Q: What does DFT-PBEsol give for NbV5 (#164) (remark: without LO-TO splitting)?
A: The maximum zone-center phonon frequency (no LO-TO splitting) is 273 1/cm.

Q: What does PET-OMat-S (machine-learned potential) give for TaPt4Al5 (P4/mmm) (remark: without LO-TO splitting)?
A: The maximum zone-center phonon frequency (no LO-TO splitting) is 329 1/cm.

Task: estimate the MACE-MPA-0 (machine-learned potential) result for Bi2RuFeO6 (#166) (remark: without LO-TO splitting).
Answer: maximum zone-center phonon frequency (no LO-TO splitting) 551 1/cm

Task: estimate the DFT-r2SCAN result for Co4AgRu5 (P4/mmm) (remark: doubtful; without LO-TO splitting).
Answer: maximum zone-center phonon frequency (no LO-TO splitting) 252 1/cm

Q: What does PET-OMAD-S (machine-learned potential) give for La5ScAs6 (C2/m) (remark: without LO-TO splitting)?
A: The maximum zone-center phonon frequency (no LO-TO splitting) is 165 1/cm.

Q: What does MACE-MPA-0 (machine-learned potential) give for Co2NiAl4 (#166) (remark: without LO-TO splitting)?
A: The maximum zone-center phonon frequency (no LO-TO splitting) is 338 1/cm.

Q: What does DFT-PBEsol give for Cu2Ga2S3Te (C2) (remark: without LO-TO splitting)?
A: The maximum zone-center phonon frequency (no LO-TO splitting) is 332 1/cm.

Task: estimate the DFT-r2SCAN result for CrFe4Rh (#216) (remark: doubtful; without LO-TO splitting).
Answer: maximum zone-center phonon frequency (no LO-TO splitting) 441 1/cm

Task: estimate the PET-OMat-S (machine-learned potential) result for Co5Pt6 (#71) (remark: without LO-TO splitting).
Answer: maximum zone-center phonon frequency (no LO-TO splitting) 255 1/cm

Q: What does SevenNet-l3i5 (machine-learned potential) give for ordered Mg0.5Cd0.5O (#59) (remark: without LO-TO splitting)?
A: The maximum zone-center phonon frequency (no LO-TO splitting) is 486 1/cm.

Task: estimate the HSEsol result for LiZrRhSi (F-43m) (remark: without LO-TO splitting).
Answer: maximum zone-center phonon frequency (no LO-TO splitting) 439 1/cm

Q: What does PET-MAD-S 1.6 (machine-learned potential) give for Ta2WAl (#123) (remark: without LO-TO splitting)?
A: The maximum zone-center phonon frequency (no LO-TO splitting) is 293 1/cm.

Q: What does MACE-MPA-0 (machine-learned potential) give for YPd5Te (#123) (remark: without LO-TO splitting)?
A: The maximum zone-center phonon frequency (no LO-TO splitting) is 171 1/cm.

Task: estimate the SevenNet-0 (machine-learned potential) result for bismuth orthoniobate (#13) (remark: without LO-TO splitting).
Answer: maximum zone-center phonon frequency (no LO-TO splitting) 709 1/cm
When BiNbO4 (Pnna) is measured, the highest zone-centre phonon is 894 cm⁻¹ (powder, Raman scattering at room temperature).

Task: estimate the DFT-PBEsol result for Ti2Ta5 (#139) (remark: without LO-TO splitting).
Answer: maximum zone-center phonon frequency (no LO-TO splitting) 222 1/cm

Q: What does PET-OMAD-S (machine-learned potential) give for La2RhPt3Ge4 (#115) (remark: without LO-TO splitting)?
A: The maximum zone-center phonon frequency (no LO-TO splitting) is 227 1/cm.